First-principles data

Compound, Space group, System, Method, Result, experimental value
antifluorite distrontium silicide, -, "temperature: 900, bands: hse06, carriers: electrons, doping: 19", "AMSET without the carriers' screening of phonons (r2SCAN's bands fitted to HSE06's, with spin-orbit coupling)", "Seebeck coefficient calculated with AMSET at 900 K and an electron concentration of 10¹⁹ cm⁻³ -405 μV/K; AMSET power factor at 900 K and optimal electron doping 14.3 μW/(cm K²); AMSET power factor at 900 K and optimal electron doping along the most favourable axis 14.3 μW/(cm K²); thermoelectric power factor (PF) anisotropy ratio, best/worst axis, with electron doping optimised for the best axis (AMSET, T = 900 K) 1.0; maximum n-type thermoelectric figure of merit at 900 K for an assumed κL 0.78", -
monoclinic ZnTiNb₂O₈, No. 3, -, G₀W₀@r2SCAN, "calculated lowest direct QP bandgap (G0W0, before subtracting the exciton binding energy) 4.34 eV", -
monoclinic Ag₂ZnSiSe₂S₂, No. 5, element: Zn, "r2SCAN, harmonic", "frequency of the lowest-lying optic mode at the Brillouin-zone centre (r²SCAN, imaginary taken as negative) 44 cm^-1; frequency of the top phonon branch at Γ at the r2SCAN level, ignoring LO-TO splitting 492 cm^-1; lowest r2SCAN phonon frequency at zone-boundary points q = G/2 (negative if imaginary) 19 cm^-1; r²SCAN minimum phonon frequency (negative if imaginary, otherwise set to 0) 0 cm^-1; upper limit of the r2SCAN phonon spectrum 516 cm^-1; mean phonon wavenumber at the r²SCAN level 184 cm^-1", -
orthorhombic Ti₃GeO, No. 63, -, isotropic Eliashberg theory in r2SCAN, superconducting Tc within the isotropic approximation to Eliashberg theory 0.8 K, -
tetragonal CeIrGe₃, No. 107, -, r²SCAN, volume per atom 19.6 Å^3/atom, -
Ca2TaMoO6, P21/m, -, r2SCAN+U, density 6.14 g/cm³; decomposition energy ΔEd (compound minus competing phases) -13 meV/atom, -
chalcopyrite lithium gallium ditelluride, No. 122, -, r2SCANh, calculated band gap 2.60 eV, band gap 2.41 eV
trigonal Sc₂CoCuSn₂, No. 156, -, r2SCAN+rVV10, net magnetic moment μ 0.00 Bohr magnetons per atom, -